Q: What does DFT (LDA) give for the palladium tin selenide PdSnSe₄ in C2/m (relaxed from C2/m)?
A: The energy of formation is -0.35 eV/atom.

Task: estimate the DFT-r2SCAN result for Zn₅Mg₃S₆Se₂ in P3m1.
Answer: density 3.631 g/cm³, mean distance to the nearest neighbour 2.378 Å, lattice constant a 3.920 Å, lattice constant c 25.77 Å and mean distance from the Mg site to its 4 nearest neighbours 2.454 Å

Task: estimate the DFT-r2SCAN result for the iron gallium germanide Fe₅Ga₂Ge in I4/mmm.
Answer: net moment 1.35 μB/atom

Task: estimate the DFT-PBEsol result for Sn₂Si₅C in I4̄.
Answer: volume 19.7 Å³/atom

Q: What does DFT-PBEsol give for YNiPb in P63/mmc?
A: The elastic constant C33 is 101.8 GPa, the elastic constant C44 is 54.60 GPa, the Poisson's ratio (Hill average) is 0.314, the longitudinal speed of sound in a polycrystal is 3.847 km/s, the transverse speed of sound in a polycrystal is 2.003 km/s and the elastic Debye temperature is 243.2 K.

Q: What does SevenNet-0+D3(BJ) (machine-learned potential) give for the strontium calcium magnesium selenide SrCa₄MgSe₆ in C2/m?
A: The volume is 25.1 Å³/atom.

Q: What does TASK give for the lanthanum tantalum germanide LaTa₂Ge₂ in I4/mmm (biaxially strained by +1.5% in the (100) plane)?
A: The density of states within about 0.2 eV of the Fermi level is 0.264 states/eV per atom.

Q: What does DFT-PBEsol give for Be8CoIrAl2 in P-4m2 (+1% uniaxial strain along [100], other dimensions held)?
A: The hole mass (harmonic mean over directions) is 0.311 m_e, the energy relative to the unstrained cell is 1.198 meV/atom and the uniaxial stress, positive in tension is 4.043 GPa.

Q: What does MS-PBEl give for Ta₃ZrSi₂C₆ in P3m1?
A: The calculated band gap is 0.00 eV.

Q: What does SOGGA give for intermetallic Ta₂MoIr₈Ni in P3m1?
A: The density of states within about 0.4 eV of the Fermi level is 0.821 states/eV per atom.

Task: estimate the revTPSS result for the mercury chromium aluminum oxide Hg₂CrAl₃O₈ in R3̄m.
Answer: mean electron mass 0.22 m_e

Task: estimate the Stillinger-Weber (force field) result for the cadmium mercury zinc telluride CdHgZn₆Te₈ in Cm (-1.5% uniaxial strain parallel to [010]).
Answer: energy relative to the unstrained cell 1.155 meV/atom and uniaxial stress, positive in tension -0.801 GPa

Task: estimate the DFT-PBEsol result for the titanium tantalum molybdenum carbide Ti₂TaMoC₃ in P1̄ (biaxially strained by -0.5% in the (010) plane).
Answer: density of states within about 0.4 eV of the Fermi level 0.424 states/eV per atom, energy relative to the unstrained cell 0.822 meV/atom and mean in-plane stress, positive in tension -2.328 GPa

Q: What does DFT (LDA) give for KSbI4 in C2/m?
A: The calculated band gap is 1.44 eV.

Q: What does optB86b-vdW give for C18H16O4S2 in P21/c (at 2 GPa)?
A: The calculated smallest direct gap is 2.629 eV.

In the lab, unstrained AgGaTe2 (I-42d) shows a band gap of 1.32 eV.
Task: estimate the AM05 result for the silver gallium telluride AgGaTe₂ in I4̄2d (ε = +1% along [110], all other strain components zero).
Answer: calculated smallest direct gap 0.369 eV

Q: What does DFT-PBEsol give for intermetallic SrAu₂GaAl in I4̄m2?
A: The volume is 21.1 Å³/atom.

Q: What does DFT-r2SCAN give for Si₃C₂Ge in C222 (at p = 9 GPa)?
A: The lattice constant a is 4.646 Å, the lattice constant b is 13.91 Å, the lattice constant c is 4.691 Å, the density is 3.964 g/cm³, the mean distance to the nearest neighbour is 1.969 Å and the shortest distance from Ge to its first shell of neighbours is 2.219 Å.

Task: estimate the DFT-PBEsol result for Cu2GeS3 in Imm2 (+3% biaxial strain in the (100) plane).
Answer: volume 18.7 Å³/atom

Task: estimate the PBEsol+DMFT result for intermetallic Hf₃Zr₃FeBi₂ in P6̄2m.
Answer: calculated band gap 0.00 eV

Q: What does DFT-r2SCAN give for Sr2HfPt4Ga3 in P-4m2?
A: The density of states within about 0.2 eV of the Fermi level is 0.592 states/eV per atom.

Task: estimate the DFT-r2SCAN result for the silver copper tin telluride AgCuSnTe₃ in P2₁/m (+1.6% uniaxial strain parallel to [100]).
Answer: volume 26.8 Å³/atom

Q: What does revTPSS give for Pb2Sn3O8 in C2/m?
A: The calculated band gap is 2.11 eV.

Q: What does rMS-RPBEl give for intermetallic Mn₇Ru in Im3̄m (remark: doubtful: the cell isn't fully relaxed)?
A: The net moment is 1.14 μB/atom.